α-Ti (P6_3/mmc) / HSE06 / mean atomic volume 17.2 Å3/atom; vs experiment: volume = 17.64 Å³/atom (diffraction)
indium aluminum phosphide InAlP2 (P3m1) / LDA / mean atomic volume 22.3 Å3/atom
hafnium vanadium phosphide Hf3VP4 (P3m1) / TM / mean atomic volume 16.6 Å3/atom
Ru7Ir intermetallic (Cmm2) / r2SCAN / mean atomic volume 13.6 Å3/atom
MoPt4 (I4/m) / MACE-MPA-0 (machine-learned potential) / mean atomic volume 15.5 Å3/atom
TaNb3 intermetallic (Cmcm) / vdW-DF-cx / mean atomic volume 17.7 Å3/atom
SnGe4C (I-4m2), under 3 GPa / HISS / mean atomic volume 19.4 Å3/atom
alpha′-InAg3, uniaxial [111] strain of -0.5% / r2SCAN (remark: doubtful: the k-mesh, or the interpolation on it, may be too coarse) / mean atomic volume 18.4 Å3/atom; vs experiment: unstrained InAg3 (Pm-3m): volume = 17.79 Å³/atom (diffraction)
fcc Pt / r²SCAN+SOC / mean atomic volume 15.3 Å3/atom; vs experiment: volume = 15.09 Å³/atom (diffraction)
tantalum tungsten molybdenum silicide TaWMoSi6 (Fmm2) / TM / mean atomic volume 13.6 Å3/atom
calcium titanium fluoride CaTiF6 (C2/m) / r2SCAN / mean atomic volume 17.5 Å3/atom; vs experiment: CaTiF6 (R-3m): volume = 16.99 Å³/atom (diffraction)
TiSn2Se6 (R-3) / HSE06+D3(BJ) / mean atomic volume 23.6 Å3/atom
SnPbGe2Si8 (P1), +2.4% biaxial strain in the (010) plane / LDA / mean atomic volume 22.8 Å3/atom
sodium aluminum tin telluride NaAlSnTe4 (I-4) / PBEsol / mean atomic volume 35.8 Å3/atom
Zr4AlGe (I422) / HSE06 / mean atomic volume 20.4 Å3/atom
rubidium sodium osmium oxide RbNaOsO4 (I-4) / r2SCAN / mean atomic volume 21.0 Å3/atom
CaNiAg4 (P-6m2) / SevenNet-0 (machine-learned potential) / mean atomic volume 20.1 Å3/atom
zinc selenide ZnSe (Cmc2_1) / PBEsol / mean atomic volume 22.4 Å3/atom; vs experiment: ZnSe (F-43m): volume = 22.55 Å³/atom (diffraction)
Zr3S3SeTe2 (P31m) / r²SCAN+D3(BJ) / mean atomic volume 26.2 Å3/atom
VCo3Al2 intermetallic (P4/mmm), uniaxial [001] strain of +2.4% / r2SCAN / mean atomic volume 11.7 Å3/atom
MgTe (F-43m), -3.6% uniaxial strain along [001] / PBEsol / mean atomic volume 33.1 Å3/atom; vs experiment: unstrained MgTe (P63mc): volume = 32.42 Å³/atom (diffraction)
hafnium niobium nitride Hf3NbN4 (P-6m2) / r²SCAN-L / mean atomic volume 11.4 Å3/atom
Pb3HgSe3Te (R3m) / LDA / mean atomic volume 29.3 Å3/atom
LaRuIrGa2 intermetallic (I-4m2) / r2SCAN / mean atomic volume 18.8 Å3/atom
half-Heusler TiPtGe (F-43m) / PBEsol / mean atomic volume 17.3 Å3/atom
MgCu2ZrTe4 (I-42m) / PBEsol / mean atomic volume 29.2 Å3/atom
Sn6Si3Ge (R3m) / PET-OMAD-S (machine-learned potential) / mean atomic volume 28.7 Å3/atom
TaAgCu4 intermetallic (F-43m) / r²SCAN+SOC / mean atomic volume 13.2 Å3/atom
lead hafnium titanium oxide Pb2HfTiO6 (R3) / PBEsol / mean atomic volume 16.0 Å3/atom
MgSiF6 (R-3) / r2SCAN / mean atomic volume 11.2 Å3/atom
Zr4PdAg intermetallic (Cmmm) / EAM (force field) (remark: doubtful: it relaxed to a cell whose proportions differ from the given one's by over 8%) / mean atomic volume 21.2 Å3/atom
CdMgS2 (Pmn21), +2.4% uniaxial strain along [001] / PBEsol / mean atomic volume 23.7 Å3/atom